Computed values

NaLaZr2O6 in Imm2, orthorhombic, uniaxial [010] strain of +1%
functional: PET-MAD-S 1.6 (machine-learned potential)
average volume per atom: 13.6 Å³ per atom

Ba2RuTaO6 in P4/mmm, tetragonal
functional: LDA
average volume per atom: 12.8 Å³ per atom

orthorhombic nickel monosilicide in Pnma, orthorhombic, (001) biaxial strain, ε_∥ = +1.6%, ε_⊥ = 0
functional: CHGNet 0.3.0 (machine-learned potential)
energy difference ΔE with respect to the unstrained lattice: 6.498 meV per atom
direction-averaged in-plane stress σ_ip (positive for tension): 5.260 GPa

NbV3O8 in C2/m, monoclinic
functional: WC
theoretical E_g: 0.00 eV

CsSnBrI2 perovskite in P4/mmm
functional: PET-OMAD-S (machine-learned potential)
average volume per atom: 43.2 Å³ per atom

RuB2 in Pmmn, -2.4% uniaxial strain along [100], other dimensions held
functional: PET-MAD-S 1.6 (machine-learned potential)
energy difference ΔE with respect to the unstrained lattice: 7.713 meV per atom
uniaxial stress (+ tensile, − compressive): -11.85 GPa

ordered RuGe0.25Si0.75 in R3, rhombohedral, uniaxial [0001] strain of +1.5%
functional: r2SCAN
average volume per atom: 13.5 Å³ per atom

cubic tungsten carbide, -1.5% (110) biaxial strain
functional: MACE-MPA-0 (machine-learned potential)
frequency of the lowest Γ-point optical mode (negative values denote imaginary frequencies): -173.8 cm-1

Cu5MnO4 in Aea2, orthorhombic
functional: PBE+U
average volume per atom: 12.9 Å³ per atom

In5GaSb6 in Pm, monoclinic, uniaxial [010] strain of +2.4%
functional: HSE06
remark: doubtful: the step to a band edge, which was taken from another method's bands, may not hold here
theoretical minimum direct energy gap: 0.272 eV

Fe2CoPdB4 in Pm
functional: PET-OMat-S (machine-learned potential)
formation enthalpy: -0.22 eV/atom

RhPt in R-3m, rhombohedral, -1.6% (0001) biaxial strain
functional: PET-MAD-S 1.6 (machine-learned potential)
average volume per atom: 14.3 Å³ per atom

HfGeSi2O8 in P1, triclinic
functional: LAK
remark: doubtful: it includes the strain energy of another functional's geometry
formation enthalpy: -2.82 eV/atom

Li4NH (lithium nitride hydride) in I4_1/a, tetragonal
functional: PBE
remark: without LO-TO splitting
highest phonon wavenumber at q = 0 (without LO–TO splitting): 891 cm-1
experiment: highest zone-centre phonon = 775 cm⁻¹ (powder, Raman spectroscopy)

WSSe, freestanding sheet, both in-plane lattice constants changed by -1.2%
functional: PBE
energy difference ΔE with respect to the unstrained lattice: 4.578 meV per atom
mean in-plane stress (σ_xx + σ_yy)/2 (negative in compression): -2.054 N/m

Ruddlesden-Popper Sr2TiO4 in I4/mmm, +1% biaxial strain in the (110) plane
functional: rigid-ion Morse (force field)
average volume per atom: 14.0 Å³ per atom
experiment: unstrained Sr2TiO4 (I4/mmm): volume = 13.58 Å³/atom (diffraction)

TaW6 in C2/m, -2.4% biaxial strain in the (001) plane
functional: CHGNet 0.3.0 (machine-learned potential)
energy difference ΔE with respect to the unstrained lattice: 11.71 meV per atom
direction-averaged in-plane stress σ_ip (positive for tension): -4.981 GPa

As2S3 in C2/m, on the lattice of As2Se3
functional: PET-OMAD-S+D3(BJ) (machine-learned potential)
frequency of the lowest Γ-point optical mode (negative values denote imaginary frequencies): 49.50 cm-1

FeCo4Ni3 in P3m1, trigonal, shear strain of +5.4% between the [11-20] and [1-100] directions
functional: PBEsol
theoretical E_g: 0.00 eV

BaSb2O6 (barium antimonate) in P-31m, trigonal
functional: PBE
average volume per atom: 16.3 Å³ per atom
experiment: volume = 15.59 Å³/atom (294 K, diffraction)

RuSi2 in Fm-3m
functional: AM05
average volume per atom: 14.8 Å³ per atom

AgCu3O2 in R-3m, rhombohedral
functional: HSE06
theoretical E_g: 1.92 eV

tetragonal calcium titanate in I4/mcm, tetragonal, -3% axial strain along [110] at fixed cross-section
functional: r2SCAN
harmonic mean of the directional hole effective masses: 0.676 m_0
energy difference ΔE with respect to the unstrained lattice: 12.02 meV per atom
uniaxial stress (+ tensile, − compressive): -11.31 GPa

As4S3Se3, sheet, +2% biaxial strain in its plane
functional: PET-OMat-S (machine-learned potential)
energy difference ΔE with respect to the unstrained lattice: 3.444 meV per atom
mean in-plane stress (σ_xx + σ_yy)/2 (negative in compression): 0.731 N/m

ordered Ge0.75Sn0.25 in P-6m2, hexagonal
functional: LDA
formation enthalpy: 0.07 eV/atom

PbSiP2 in P3m1, trigonal, +1.6% (0001) biaxial strain
functional: GW (G0W0@PBE)
theoretical E_g: 0.71 eV

BiOBr (bismuth oxybromide) in Pnma, orthorhombic
functional: HSEsol
theoretical minimum direct energy gap: 3.754 eV
experiment: BiOBr (P4/nmm): smallest direct gap = 3.0 eV (293 K, optical absorption)

LaTaO4 (lanthanum tantalate) in C2/c, monoclinic, constrained to the YTaO4 lattice
functional: PET-OMAD-S (machine-learned potential)
bulk elastic modulus: 175 GPa

ordered Ga0.5Al0.5N in P3m1, trigonal, uniaxial [1-100] strain of +0.5%
functional: PBEsol
theoretical minimum direct energy gap: 2.808 eV

HfMo3Te8 in Pm, monoclinic
functional: optB88-vdW
near-Fermi-level density of states (DOS, window half-width ≈ 0.4 eV): 0.523 states/eV per atom

ordered In0.5Al1.5O3 in R3, rhombohedral, +1.5% (10-10) biaxial strain
functional: PBEsol
remark: doubtful
harmonic mean of the directional hole effective masses: 2.048 m_0

ordered Sc0.25In0.5Ga0.25N in P3m1, trigonal, external pressure of 5 GPa
functional: PET-OMAD-S+D3(BJ) (machine-learned potential)
average volume per atom: 13.4 Å³ per atom